Simulation summary

Within HSE06, Sn substituting for Si (11-fold site) in Fe3Al2Si3 [P-1] (8.33% Sn) is found to have a calculated largest spacing between adjacent energy levels near the Fermi level of 0.914 eV and a calculated E_gap (HOMO-LUMO) of 0.914 eV. Experiment gives undoped Fe3Al2Si3 (P-1) a band gap of 0.18 eV (polycrystal, Arrhenius plot of resistivity).